{"formula": "MnSnCl6", "sg": "P312", "xc": "mTASK", "remark": "not the ground state", "magnetic moment [μB/atom]": 0.63}
{"formula": "beta-tellurium dioxide", "xc": "RS-DDH", "calculated bandgap energy [eV]": 3.86, "expt.": "optical gap 3.7 eV (optical absorption)"}